- ordered InP0.25As0.75 (R-3m): HSE06 density of states within about 0.2 eV of the Fermi energy 0.476 states/eV per atom
- CuIrS2, (11-20) slab, about 14 Å thick (on the ordered crystal's own axes), with Ti for the outermost Ir: r²SCAN density of states within about 0.2 eV of the Fermi energy 0.354 states/eV per atom
- (010) TiMo11 surface (Cmmm), 19.9 Å film: PBEsol density of states within about 0.2 eV of the Fermi energy 0.665 states/eV per atom
- (110) MnFe2Ga surface (Fm-3m), 7.9 Å film: HSE06 (remark: not the ground state; doubtful: it includes the strain energy of another functional's geometry) surface energy 1.06 J/m2
- FeAlGe (I4mm): r²SCAN a-axis length 3.155 Å, cell length c 7.825 Å
- Na2ScCrSe4 (P2/m): r²SCAN largest atomic spin magnetic moment 3.091 Bohr magnetons
- (11-20) Hf6CN2 surface (P-31m), 8.3 Å film: HSE06 (remark: doubtful: it includes the strain energy of another functional's geometry) surface energy 2.67 J/m2
- Sc15Mo3N17F (P1): PBEsol density of states within about 0.4 eV of the Fermi energy 0.328 states/eV per atom
- In5N2AsSb2 (Cm), (010) surface, 8.0 Å film: PBEsol EA 4.35 eV
- La2Ni3AuAs4 (P-4m2), neutral missing La atom (v_{La}), 30-atom cell: r²SCAN average nearest-neighbor outward relaxation at the defect site -0.023 Å, maximum host-atom displacement 0.143 Å
- (100) Rb2AgAuH6 surface (I4/mmm), 8.7 Å film: r²SCAN calculated VBM–CBM gap 2.76 eV
- La2PbI2 (P-3m1), sheet, 3 layers: r2SCAN+D3(BJ) ionization potential (IP) 4.53 eV
- Fe-langasite Sr3Fe3Si2NbO14: HSE06 (remark: not the ground state) calculated largest energy gap near the Fermi level 3.756 eV, calculated E_LUMO − E_HOMO 3.756 eV, largest atomic spin magnetic moment 4.013 Bohr magnetons [measured: ordered moment = 3.87 μB (for Fe, 1.8 K, neutron powder diffraction)]
- tetradymite-type Bi2Te2Se (R-3m), C substituting for Se, 1 in 7: rev-vdW-DF2 substitution energy E_sub 5.73 eV
- silver aluminum diselenide (R-3m), neutral missing Se atom (v_{Se}), 28-atom cell: DD-PBE0 calculated largest energy gap near the Fermi level 1.022 eV, calculated E_LUMO − E_HOMO 1.022 eV [measured: undoped AgAlSe2 (I-42d): band gap = 2.55 eV]
- Ba4Ru4AsP3F4 (I4mm): PET-MAD-S 1.6 (machine-learned potential) v_t (polycrystal) 2.555 km/s, Θ_D (elastic) 312.3 K